DFT results

Formula, Space group, Case, Theory, Remark, Result, experiment
HgCd3S3Se, P3m1, -, PET-OMat-S (machine-learned potential), -, shear modulus (Hill average) 16.90 GPa; Young's modulus (Hill average) 45.56 GPa; elastic constant C11 73.56 GPa; elastic constant C12 41.56 GPa; elastic constant C13 34.43 GPa; elastic constant C33 82.08 GPa, -
Mo3CrN4, No. 10, -, PET-OMat-S (machine-learned potential), -, shear modulus (Hill average) 204.1 GPa; Young's modulus (Hill average) 506.7 GPa; Poisson's ratio (Hill average) 0.241; longitudinal speed of sound in a polycrystal 8.380 km/s; transverse speed of sound in a polycrystal 4.893 km/s; elastic Debye temperature 759.2 K, -
defect chalcopyrite CdGa2S4, -, -, DFT-PBEsol, -, shear modulus (Hill average) 22.67 GPa; Young's modulus (Hill average) 57.36 GPa; elastic constant C11 59.42 GPa; elastic constant C12 26.80 GPa; elastic constant C13 34.14 GPa, -
Al2AsSb, R3m, -, PET-MAD-S 1.6 (machine-learned potential), -, shear modulus (Hill average) 31.95 GPa; Young's modulus (Hill average) 80.89 GPa; elastic constant C11 103.1 GPa; elastic constant C12 35.69 GPa; elastic constant C13 30.87 GPa; elastic constant C33 118.2 GPa, -
w-InN, -, -, DFT-PBEsol, doubtful, shear modulus (Hill average) 52.37 GPa; Young's modulus (Hill average) 139.2 GPa; elastic constant C11 212.7 GPa; elastic constant C12 108.8 GPa; elastic constant C13 89.26 GPa; elastic constant C33 221.1 GPa, "C12 104 GPa (wurtzite, 300 K); InN (P63mc): C11 225 GPa (film, grazing-incidence inelastic x-ray scattering), C13 108 GPa (film, grazing-incidence inelastic x-ray scattering), C33 265 GPa (film, grazing-incidence inelastic x-ray scattering)"
ordered Sc0.5Ga0.5N, No. 123, -, DFT-PBE, -, shear modulus (Hill average) 130.0 GPa; Young's modulus (Hill average) 317.4 GPa; elastic constant C11 396.6 GPa; elastic constant C12 53.01 GPa; elastic constant C13 125.2 GPa; elastic constant C33 304.0 GPa, -
Zr2CAl MAX phase, No. 194, -, SevenNet-0 (machine-learned potential), -, shear modulus (Hill average) 45.44 GPa; Young's modulus (Hill average) 121.1 GPa; elastic constant C11 169.7 GPa; elastic constant C12 80.73 GPa; elastic constant C13 99.00 GPa; elastic constant C33 198.2 GPa, -
BaZrGa6, No. 123, -, PET-OMat-S (machine-learned potential), -, shear modulus (Hill average) 29.71 GPa; Young's modulus (Hill average) 75.54 GPa; elastic constant C11 88.82 GPa; elastic constant C12 46.91 GPa; elastic constant C13 35.45 GPa; elastic constant C33 84.11 GPa, -
PdZnPb2O6, R3, -, DFT-PBEsol, -, shear modulus (Hill average) 35.92 GPa; Young's modulus (Hill average) 97.29 GPa; elastic constant C11 224.2 GPa; elastic constant C12 121.8 GPa; elastic constant C13 74.46 GPa; elastic constant C33 109.5 GPa, -
ordered MgS0.8Se0.2, No. 160, -, PET-OMat-S (machine-learned potential), -, shear modulus (Hill average) 17.80 GPa; Young's modulus (Hill average) 47.93 GPa; elastic constant C11 78.05 GPa; elastic constant C12 43.48 GPa; elastic constant C13 35.33 GPa; elastic constant C33 84.47 GPa, -
ZnNiCd2F8, Immm, -, PET-OMat-S (machine-learned potential), -, shear modulus (Hill average) 26.26 GPa; Young's modulus (Hill average) 71.72 GPa, -
Ag2ZnSnTe4, No. 39, -, SevenNet-0 (machine-learned potential), -, shear modulus (Hill average) 6.84 GPa; Young's modulus (Hill average) 19.24 GPa; highest zone-centre vibration of the computed cell 170.9 cm⁻¹; energy relative to the I-4 order 36.06 meV/atom; Poisson's ratio (Hill average) 0.407; longitudinal speed of sound in a polycrystal 2.778 km/s, -
wurtzite ZnTe, No. 186, -, DFT-PBEsol, -, shear modulus (Hill average) 23.68 GPa; Young's modulus (Hill average) 61.37 GPa; elastic constant C11 84.33 GPa; elastic constant C12 37.41 GPa; elastic constant C13 27.12 GPa, "ZnTe (F-43m): shear modulus 23.4 GPa; ZnTe (zincblende, F-43m): Young's modulus 64 GPa (isotropic polycrystal average)"
BeTe, No. 225, -, GFN1-xTB (tight binding), -, shear modulus (Hill average) 105.1 GPa; Young's modulus (Hill average) 235.5 GPa; energy relative to the wurtzite structure 713.4 meV/atom, -
Ni2GeSi2, No. 139, -, MACE-MPA-0 (machine-learned potential), doubtful: it relaxed to a cell whose proportions differ from the given one's by over 8%, shear modulus (Hill average) 22.30 GPa; Young's modulus (Hill average) 62.98 GPa; elastic constant C11 138.3 GPa; elastic constant C12 106.5 GPa; elastic constant C13 100.8 GPa; elastic constant C33 185.7 GPa, -
ordered YIn0.5Ga2.5, No. 139, lattice fixed to that of Y2Al5In, MACE-MPA-0 (machine-learned potential), -, shear modulus (Hill average) 39.43 GPa; Young's modulus (Hill average) 98.62 GPa; elastic constant C11 127.2 GPa; elastic constant C12 27.23 GPa; elastic constant C13 44.06 GPa; elastic constant C33 107.8 GPa, -
ordered In0.4Ga0.4Al0.2N, No. 44, -, MACE-MPA-0 (machine-learned potential), -, shear modulus (Hill average) 73.69 GPa; Young's modulus (Hill average) 188.6 GPa, -
AuAg3In, No. 160, -, PET-OMAD-S (machine-learned potential), -, shear modulus (Hill average) 30.23 GPa; Young's modulus (Hill average) 82.92 GPa; elastic constant C11 139.7 GPa; elastic constant C12 96.15 GPa; elastic constant C13 84.26 GPa; elastic constant C33 159.7 GPa, -
Cd2Sb2O7, C2/m, -, PET-MAD-S 1.6 (machine-learned potential), -, shear modulus (Hill average) 28.62 GPa; Young's modulus (Hill average) 77.77 GPa; Poisson's ratio (Hill average) 0.358; longitudinal speed of sound in a polycrystal 4.808 km/s; transverse speed of sound in a polycrystal 2.258 km/s; elastic Debye temperature 302.8 K, -
PtPdGeSi, No. 4, -, PET-OMat-S (machine-learned potential), -, shear modulus (Hill average) 40.36 GPa; Young's modulus (Hill average) 106.1 GPa; Poisson's ratio (Hill average) 0.314; longitudinal speed of sound in a polycrystal 3.838 km/s; transverse speed of sound in a polycrystal 1.998 km/s; elastic Debye temperature 261.4 K, -
MoFeCuMg, No. 99, -, PET-OMat-S (machine-learned potential), -, shear modulus (Hill average) 50.35 GPa; Young's modulus (Hill average) 132.7 GPa; elastic constant C11 216.3 GPa; elastic constant C12 49.80 GPa; elastic constant C13 96.54 GPa; elastic constant C33 174.2 GPa, -
TaNb2CN2, P-6m2, -, MACE-MPA-0 (machine-learned potential), -, shear modulus (Hill average) 115.7 GPa; Young's modulus (Hill average) 310.5 GPa; elastic constant C11 531.8 GPa; elastic constant C12 251.2 GPa; elastic constant C13 204.2 GPa; elastic constant C33 559.8 GPa, -
InAlO3, No. 155, -, revPBE+D3(BJ), -, shear modulus (Hill average) 87.77 GPa; Young's modulus (Hill average) 228.4 GPa; elastic constant C11 342.7 GPa; elastic constant C12 161.9 GPa; elastic constant C13 111.7 GPa, -
Ti2SiV, No. 123, -, PET-OMat-S (machine-learned potential), -, shear modulus (Hill average) 40.61 GPa; Young's modulus (Hill average) 111.1 GPa; Poisson's ratio (Hill average) 0.368; longitudinal speed of sound in a polycrystal 6.286 km/s; transverse speed of sound in a polycrystal 2.871 km/s; elastic Debye temperature 393.0 K, -